Q: What does MACE-MPA-0 (machine-learned potential) give for TiMo2 (space group P-3m1)?
A: The bulk modulus B_0 is 210 GPa.

Q: What does PBEsol give for Mo3S3Te5W (space group Pm)?
A: The m_e* is 0.67 mₑ.

Q: What does r2SCAN+rVV10 give for β-NaFeO2-type InLiSe2 (-2% biaxial strain parallel to (010))?
A: The computed smallest direct gap is 2.186 eV.
As measured, unstrained InLiSe2 (Pna21) has a band gap of 2.86 eV.

Q: What does WC give for AlIr (space group Pm-3m) (with the lattice vectors of CoAl)?
A: The DOS within ~0.2 eV of E_F is 0.169 states/eV per atom and the mean magnitude of the group velocity on the Fermi surface is 6.049 10⁵ m/s.

Q: What does PBE give for Al7GaN8 (space group P3m1)?
A: The hole effective mass (harmonic mean over directions) is 0.798 mₑ.

Q: What does MACE-MPA-0 (machine-learned potential) give for Mn2Fe4CdPb (space group R-3m)?
A: The G_Hill is 26.39 GPa, the aggregate Young's modulus Y (VRH) is 73.30 GPa, the elastic stiffness c11 is 183.6 GPa, the elastic stiffness c12 is 84.68 GPa, the elastic stiffness c13 is 60.49 GPa and the elastic stiffness c33 is 209.2 GPa.

Q: What does SCAN give for BaO3Sn (space group I4/m)?
A: The m_e* is 0.38 mₑ.
In the lab, BaO3Sn (cubic perovskite, Pm-3m) shows an electron mass of 0.36 m_e (film, 7.6e+20 carriers per cm³, degenerate n-type, raised by nonparabolicity).

Q: What does GLLB-SC give for MgO2Zn (space group P3m1) (uniaxial [0001] strain of -1.5%)?
A: The computed smallest direct gap is 3.646 eV.
Experimentally, MgO2Zn (alloy, P63mc) has a band gap of 4.5 eV (film).